First-principles data

[r²SCAN+rVV10] O7Sr3Zr2 (space group #139): volume = 14.8 Å³ per atom
[GGA-PBE] Sr3Ru2O7 (bilayer strontium ruthenate) (space group #139): volume = 13.4 Å³ per atom [measured: volume 12.96 Å³/atom (diffraction)]
[GGA-PBE] AuBiSeTe (space group #156), at 2 GPa: volume = 31.0 Å³ per atom
[PBE+D3(BJ)] Al3PAs2 (space group P3m1): volume = 21.9 Å³ per atom
[PET-MAD-S 1.6 (machine-learned potential)] Al5C3N (space group #194), -2% uniaxial strain along [0001]: volume = 11.0 Å³ per atom [measured: unstrained Al5C3N (P63mc): volume 11.22 Å³/atom (diffraction)]
[BLYP] AgAlTe2 (silver aluminum telluride) (space group #156): volume = 34.9 Å³ per atom [measured: AgAlTe2 (I-42d): volume 29.31 Å³/atom (diffraction)]
[GGA-PBEsol] LaNbO6Sr2 (space group #25), -1.5% biaxial strain in the (001) plane: volume = 16.9 Å³ per atom
[MACE-MPA-0 (machine-learned potential)] FeNi (space group #187): volume = 11.4 Å³ per atom [measured: FeNi (P4/mmm): volume 11.49 Å³/atom (diffraction)]
[GGA-PBE] CaBaHf2O6 (space group P4/mmm): volume = 14.3 Å³ per atom
[PET-OMAD-S (machine-learned potential)] Ag6AuIn4Ni (space group #8), +2% biaxial strain in the (010) plane: volume = 17.9 Å³ per atom
[GGA-PBEsol] ilmenite lithium niobate, -1.2% biaxial strain in the (0001) plane: volume = 10.8 Å³ per atom [measured: unstrained LiNbO3 (R-3): volume 11.26 Å³/atom (diffraction)]
[PET-OMat-S (machine-learned potential)] zinc silicate phase II, +1.5% biaxial strain in the (001) plane: volume = 11.9 Å³ per atom [measured: unstrained Zn2SiO4 (R-3): volume 12.46 Å³/atom (diffraction)]